| crystal | space group | case | functional | remark | highest Γ-point phonon frequency [cm^-1] | experiment |
|---|---|---|---|---|---|---|
| ZrPtPdZn | Imm2 | - | PET-OMat-S (machine-learned potential) | without LO-TO splitting | 177 | - |
| TaNb2Co2Mo | Cmmm | - | DFT-PBEsol | without LO-TO splitting | 261 | - |
| TiZnBi | I4/mmm | +5.4% shear, axes [110] and [001] | DFT-PBEsol | without LO-TO splitting | 267 | - |
| SrW2O6 | C2/m | -1% biaxial strain in the (001) plane | DFT-r2SCAN | without LO-TO splitting | 783 | - |
| Cl | P2₁/c | at 3 gigapascals | rVV10 | without LO-TO splitting | 412 | Cl (Cmce) at ambient pressure: highest zone-centre phonon = 539 cm⁻¹ (Raman spectroscopy) |
| Rb₂LiIrI₆ | P3̄m1 | at 1 gigapascals | DFT-PBEsol | without LO-TO splitting | 266 | - |
| Sn₄Si₃C | P3m1 | - | GFN1-xTB (tight binding) | without LO-TO splitting | 548 | - |
| KVCl₃ | P6₃/mmc | - | DFT-r2SCAN | not the ground state; without LO-TO splitting | 342 | - |
| CaAl₂C₂ | P3̄m1 | at 8 gigapascals | DFT-PBEsol | without LO-TO splitting | 639 | - |
| KCu₄P₃ | R3̄m | - | DFT-PBEsol | without LO-TO splitting | 342 | - |
| Ca₂NBr | R3m | - | DFT-r2SCAN | without LO-TO splitting | 425 | - |
| InSBr | C2/m | - | r²SCAN+D3(BJ) | without LO-TO splitting | 321 | - |
| NbZn₂Al | P4/mmm | - | DFT-r2SCAN | without LO-TO splitting | 336 | - |
| CH₂ClF | P2₁ | at 1 gigapascals | rVV10 | without LO-TO splitting | 3137 | - |
| RuO₄ | I4̄2m | at 1.5 gigapascals | vdW-DF3-opt2 | without LO-TO splitting | 936 | - |
| LaZr₂Ir₂ | I4/mmm | at 3 gigapascals | DFT-HSE06 | without LO-TO splitting | 236 | - |
| Al4SbBi3 | P-43m | - | PET-OMAD-S (machine-learned potential) | without LO-TO splitting | 316 | - |
| AgLiCdO₂ | C2/m | - | DFT-PBEsol | without LO-TO splitting | 573 | - |
| Cs₃Br₂Cl | Cmcm | - | DFT-PBEsol | without LO-TO splitting | 111 | - |
| Ba₃La | Pmm2 | - | PET-OMAD-S (machine-learned potential) | without LO-TO splitting | 79 | - |
| SrMg₂S₃ | P3̄m1 | - | DFT-PBEsol | without LO-TO splitting | 354 | - |
| Nb₅Pt | C2/m | - | PET-MAD-S 1.6 (machine-learned potential) | without LO-TO splitting | 229 | - |
| Cs₂CaZn₂Se₃S | Cm | - | DFT-PBEsol | without LO-TO splitting | 252 | - |
| Mg₂Cd₂SeS₃ | P1 | - | DFT-r2SCAN | without LO-TO splitting | 356 | - |